1. LiAl3Ti2O9 in P3: r²SCAN average volume per atom 9 Å³ per atom
2. trigonal Cl$_{2}$SeSr$_{2}$ in P-3m1: r2SCAN+rVV10 average volume per atom 29 Å³ per atom
3. rhombohedral CCl$_{12}$Hf$_{6}$ in R-3: r2SCAN+rVV10 average volume per atom 22 Å³ per atom
4. rhombohedral KO$_{2}$Ti in R-3m: GGA-PBE average volume per atom 13 Å³ per atom
5. orthorhombic BaLiPt in Pnma: r²SCAN average volume per atom 25 Å³ per atom
6. orthorhombic Al$_{2}$Ba$_{3}$Si$_{2}$ in Immm: GGA-PBEsol average volume per atom 30 Å³ per atom; vs measured: volume 29.86 Å³/atom (diffraction)
7. monoclinic AlBe$_{4}$LiN$_{4}$ in P2/m: r²SCAN average volume per atom 7 Å³ per atom
8. orthorhombic BiVO$_{4}$ (bismuth vanadate) in Pbcn: r2SCAN+rVV10 average volume per atom 13 Å³ per atom; vs measured: volume 13.46 Å³/atom (diffraction)
9. cubic BiMgPd in F-43m: r2SCAN+rVV10 average volume per atom 22 Å³ per atom
10. Cr2UO9 in P-1: r2SCAN+rVV10 average volume per atom 15 Å³ per atom
11. tetragonal HgKNa$_{3}$O$_{3}$ in P4/nmm: r²SCAN average volume per atom 18 Å³ per atom
12. rhombohedral BiI$_{6}$Te in R3: rev-vdW-DF2 average volume per atom 42 Å³ per atom
13. tetragonal Lu$_{3}$Pd$_{8}$Zr$_{4}$ in I4/mmm, spin-unpolarized: r²SCAN average volume per atom 19 Å³ per atom
14. ScIrBi in F-43m: GGA-PBE average volume per atom 23 Å³ per atom
15. Cu2O in Pn-3m: r2SCAN+rVV10 average volume per atom 13 Å³ per atom; vs measured: volume 12.97 Å³/atom (diffraction)
16. CaPbO3 in Pnma: r²SCAN average volume per atom 14 Å³ per atom
17. hexagonal Fe$_{2}$Gd$_{2}$I in P-6m2: r²SCAN average volume per atom 25 Å³ per atom
18. tetragonal Ni$_{2}$Si$_{2}$Ti in I4/mmm: r²SCAN average volume per atom 13 Å³ per atom
19. rhombohedral Li$_{2}$MoO$_{4}$ (lithium molybdate) in R-3: r²SCAN average volume per atom 13 Å³ per atom; vs measured: volume 13.49 Å³/atom (150 K, diffraction)
20. monoclinic Br$_{6}$Cs$_{3}$Sc in C2/c: r2SCAN+rVV10 average volume per atom 38 Å³ per atom
21. orthorhombic BrClHg in Pmmn: HSE06+D3 average volume per atom 30 Å³ per atom
22. hexagonal AsF$_{5}$ (arsenic pentafluoride) in P6$_{3}$/mmc: optB86b-vdW average volume per atom 15 Å³ per atom; vs measured: volume 15.42 Å³/atom (diffraction)
23. Rb2CaHf11N16 in P-3m1: r²SCAN average volume per atom 15 Å³ per atom
24. tetragonal LaNi$_{2}$Si$_{2}$ in I4/mmm: r2SCAN+rVV10 average volume per atom 16 Å³ per atom
25. NpRh2Ge2 in I4/mmm: r²SCAN average volume per atom 18 Å³ per atom
26. monoclinic BCdF$_{4}$I in C2: vdW-DF-cx average volume per atom 20 Å³ per atom
27. rhombohedral Tl$_{3}$AsSe$_{3}$ (thallium arsenic selenide) in R3m: r²SCAN average volume per atom 30 Å³ per atom; vs measured: volume 28.50 Å³/atom (diffraction)
28. CaNiN in P42/mmc: r2SCAN+rVV10 average volume per atom 14 Å³ per atom; vs measured: volume 14.98 Å³/atom (diffraction)
29. rhombohedral Br$_{2}$F$_{4}$LaLu in R3m: r2SCAN+D3 average volume per atom 19 Å³ per atom
30. orthorhombic AuPdZr in Cmcm: r²SCAN average volume per atom 18 Å³ per atom
31. trigonal Ag$_{2}$Cl$_{6}$Sn in P-31m: GGA-PBEsol average volume per atom 23 Å³ per atom
32. tetragonal GeMo$_{9}$ in P4/nmm: r²SCAN average volume per atom 16 Å³ per atom